Formula & Space group & Case & Theory & Result & experimental value \\
\hline
BaMo2N4 & P6_322, no. 182 & - & GGA-PBEsol & energy of formation -0.64 eV per atom & - \\
LiCd2BrCl4 & P-3m1 & - & TASK & theoretical excess of the least direct gap over the band gap in TASK 0.00 eV & - \\
K2TeI2Cl4 & C2/m, no. 12 & - & r²SCAN, of the electrons alone, at long wavelengths & birefringence 0.311; refractive index 1.932 & - \\
zinc orthosilicate & R-3, no. 148 & - & r²SCAN+rVV10 & volume 12.3 Å³ per atom & volume 12.46 Å³/atom (diffraction) \\
MoO3 & P31c & - & HSE & theoretical least direct gap 3.71 eV & MoO3 (orthorhombic alpha-MoO3, Pnma): smallest direct gap 3.2 eV (nanostructure, diffuse reflectance spectroscopy) \\
KCuH2 & I4/mcm, no. 140 & - & r²SCAN & volume 15.6 Å³ per atom & - \\
tetragonal ZrOS & P4/nmm & - & r²SCAN+rVV10 & change of the mean refractive index with pressure -0.59 10⁻³ per GPa; largest stress-optic coefficient 5.84 per TPa; largest acousto-optic figure of merit for longitudinal sound 1.30 10⁻¹⁵ s³/kg; largest Brillouin figure n⁷p²/ρv 144 10⁻⁹ m² s/kg & - \\
Rb2TlAsF6 & Fm-3m, no. 225 & - & r²SCAN+rVV10 & volume 19.6 Å³ per atom & - \\
In4Sn & R3m, no. 160 & - & r²SCAN & net moment 0.00 μB per atom & - \\
RbCl5 & I4/mmm, no. 139 & - & r²SCAN+rVV10 & lowest optical vibration at Γ -25 cm⁻¹; highest vibration at Γ, with the longitudinal shift 479 cm⁻¹ & - \\
rhombohedral potassium metaniobate & - & - & r²SCAN & volume 13.0 Å³ per atom & KNbO3 (P4mm): volume 12.98 Å³/atom (diffraction) \\
Sr2(NO3)(OH)3 & P-62m & - & r²SCAN & volume 11.2 Å³ per atom & volume 11.20 Å³/atom (293 K, diffraction) \\
Os2Be7Si2B & R3m, no. 160 & - & GGA-PBEsol & phonon-limited resistivity at 300 K along the best direction 54.33 μΩ cm; ratio of the highest to the lowest resistivity by direction 1.29; phonon-limited resistivity at 77 K by Ziman's formula 6.42 μΩ cm; rise of the phonon-limited resistivity with temperature at 300 K 0.437 % per K; Drude lifetime of the electrons at 300 K 10.8 fs; plasma energy in PBEsol 2.78 eV & - \\
PtAuTe3 & R3m, no. 160 & spin polarization neglected & optB86b-vdW & energy of formation -0.16 eV per atom & - \\
LaThPd2P2 & P-3m1, no. 164 & - & r²SCAN & net moment 0.00 μB per atom & - \\
Zr2Si2SbTe & P4mm, no. 99 & - & r²SCAN & net moment 0.00 μB per atom & - \\
cesium tetrabromopalladate & P4/mmm, no. 123 & - & r²SCAN+rVV10 & density 4.03 g/cm³; energy above competing phases 21 meV/atom; cohesive energy 3.07 eV/atom & - \\
BaGaH4F & R3, no. 146 & - & HSE & theoretical band gap 5.79 eV & - \\
SrAuH & P-6m2, no. 187 & - & HSE & theoretical least direct gap 3.15 eV & - \\
LiBaLaCl6 & P3, no. 143 & - & HSE & theoretical least direct gap 6.01 eV & - \\
Zr3AuN & I4/mcm, no. 140 & - & r²SCAN+rVV10 & density 9.25 g/cm³; energy above competing phases 67 meV/atom; cohesive energy 6.42 eV/atom; states at Fermi level 0.67 per eV per atom & - \\
copper zinc silicon selenide & Pmm2, no. 25 & - & r²SCAN+rVV10 & density 5.30 g/cm³; energy above competing phases 54 meV/atom; cohesive energy 3.62 eV/atom & Cu2ZnSiSe4 (orthorhombic, Pmn21): density 5.22 g/cm³ \\
K2TiGeSe4 & Fddd, no. 70 & - & r²SCAN+rVV10 & energy above competing phases 107 meV/atom & - \\
ZrGeSb & P4/nmm, no. 129 & - & r²SCAN & net moment 0.00 μB per atom & - \\
NaTl2InF6 & Fm-3m, no. 225 & - & HSE & net moment 0.00 μB per atom & - \\
Na2Sr(CO3)2 & P1, no. 1 & - & r²SCAN & electronic permittivity 2.37; lowest optical vibration 67 cm⁻¹; highest vibration at Γ, with the longitudinal shift 1577 cm⁻¹; polar coupling factor 1/ε∞ − 1/ε0 0.276 & - \\
praseodymium oxyselenide & Amm2, no. 38 & - & r²SCAN & energy of formation -3.22 eV per atom & - \\
NaHCl2 & C2/m, no. 12 & - & r²SCAN+rVV10 & energy of formation -1.35 eV per atom & - \\
Sc2CCl & P63/mmc & - & r²SCAN & density 3.62 g/cm³; energy above competing phases -13 meV/atom; cohesive energy 5.64 eV/atom; states at Fermi level 0.48 per eV per atom & - \\
ThPaN2 & R-3m, no. 166 & - & r²SCAN & net moment 0.00 μB per atom & - \\
L12 ScIr3 & Pm-3m, no. 221 & - & r²SCAN & net moment 0.00 μB per atom & - \\
Sr2AgAu & Amm2 & - & r²SCAN & theoretical band gap 0.00 eV & - \\